First-principles data

## magnesium metasilicate (MgSiO₃) (R32, rhombohedral)
DFT-PBEsol results
frequency of the lowest Γ-point optical mode (negative values denote imaginary frequencies): 220.5 cm^-1
average ε_∞: 3.263
polarization-averaged long-wavelength refractive index: 1.806
Δn (n_e − n_o): 0.011
experiment: MgSiO3 (Pbca): electronic permittivity 2.76 (along a, 60 K, polarised infrared reflectance); MgSiO3 (enstatite): refractive index 1.65 (approximate average index); MgSiO3 (enstatite, Pbca): size of the birefringence 0.009 (single crystal, at 589 nm, natural gem mineral)

## Co3PtSi8 (Pmmm)
GFN1-xTB (tight binding) results
frequency of the lowest Γ-point optical mode (negative values denote imaginary frequencies): 27.76 cm^-1